Simulation summary

tetragonal InAl2P2As (I-4m2) was studied in HSE06, where its computed smallest direct gap equals 2.534 eV.
trigonal Ca2SF2 (P-3m1) (+3% [0001]/[1-100] shear strain) was studied in HSE06, where its computed smallest direct gap equals 4.754 eV, its energy relative to the unstrained cell equals 2.390 meV/atom and its shear stress equals 1.456 GPa.
Within LDA (VWN), trigonal ZrHf2SSe5 (P3m1) is found to have a computed smallest direct gap of 1.034 eV.
Within r2SCANh, MgSO4 (Pmn21) (on the lattice of CdSO4) is found to have a computed smallest direct gap of 6.824 eV.
Within PBE0+SOC, trigonal LiInTe2 (lithium indium telluride) (P-3m1) (at a pressure of 4 GPa) is found to have a computed smallest direct gap of 2.206 eV. Experimentally, LiInTe2 (chalcopyrite, I-42d) at ambient pressure has a band gap of 1.46 eV.
orthorhombic Mg2Zn2STe3 (Pmm2) was studied in HSE06, where its computed smallest direct gap equals 2.133 eV.
orthorhombic Li2SiSSe2 (Imm2) was studied in HSE06, where its computed smallest direct gap equals 1.416 eV.
orthorhombic BaLaAuS2Se (Cmcm) was studied in TM, where its computed smallest direct gap equals 1.675 eV.
Within HSE06, CsO (Cmce) is found to have a computed smallest direct gap of 3.285 eV.
Within r2SCAN, cubic Tl2AgBiCl6 (thallium silver bismuth chloride) (Fm-3m) is found to have a computed smallest direct gap of 2.518 eV.
Within r2SCAN+D3(BJ), triclinic WTeCl4 (P-1) is found to have a computed smallest direct gap of 0.963 eV.
Within evGW0@r2SCAN, trigonal Sn2PtS3Se3 (P3m1) (at a pressure of 2 GPa) is found to have a computed smallest direct gap of 1.735 eV.
Within HISS, rhombohedral YCd2AsO6 (R3) is found to have a computed smallest direct gap of 4.689 eV, a hole mass (harmonic mean over directions) of 2.570 m_e, a shear modulus (Hill average) of 83.60 GPa, a Young's modulus (Hill average) of 216.9 GPa, an elastic constant C11 of 341.5 GPa and an elastic constant C12 of 150.2 GPa.
hexagonal SrHSI (P63mc) (keeping the SrHSBr lattice) was studied in HSE06, where its computed smallest direct gap equals 5.143 eV.
Sb2AsS2 (C2/m) (at 2 GPa) was studied in HSE06+D3(BJ), where its computed smallest direct gap equals 0.406 eV.
rhombohedral Ga4Al3PAs6 (R3m) was studied in evGW0@r2SCAN, where its computed smallest direct gap equals 2.065 eV.
monoclinic RbTlCuAuI4 (C2) (+1% strain along the [100] axis, no transverse cell relaxation) was studied in PBEsol+D3(BJ), where its computed smallest direct gap equals 2.503 eV.
monoclinic TeSe2 (C2/m) was studied in PBE0, where its computed smallest direct gap equals 2.054 eV.
IBr3 (P-1) (at 3 GPa) was studied in r2SCAN+D3(BJ)-ATM, where its computed smallest direct gap equals 1.053 eV.
Within rev-vdW-DF2, monoclinic Cd3Zn2Se3STe (Cm) (-1% [010] uniaxial strain) is found to have a computed smallest direct gap of 0.162 eV.
rhombohedral Al5P3Sb2 (R3m) was studied in LDA, where its computed smallest direct gap equals 0.402 eV.
Within GW (G0W0 from HSE06), monoclinic BaHfSb2O8 (C2/m) is found to have a computed smallest direct gap of 5.426 eV.
Within LDA, tetragonal InGa3N4 (indium gallium nitride) (P-4m2) is found to have a computed smallest direct gap of 1.009 eV. Experimentally, InGa3N4 (alloy, P63mc) has a band gap of 2.55 eV (film, 105 nm, 295 K, optical transmission).
monoclinic Tl2HSBr (P21/m) (+1% [100] uniaxial strain) was studied in r2SCAN, where its computed smallest direct gap equals 2.228 eV.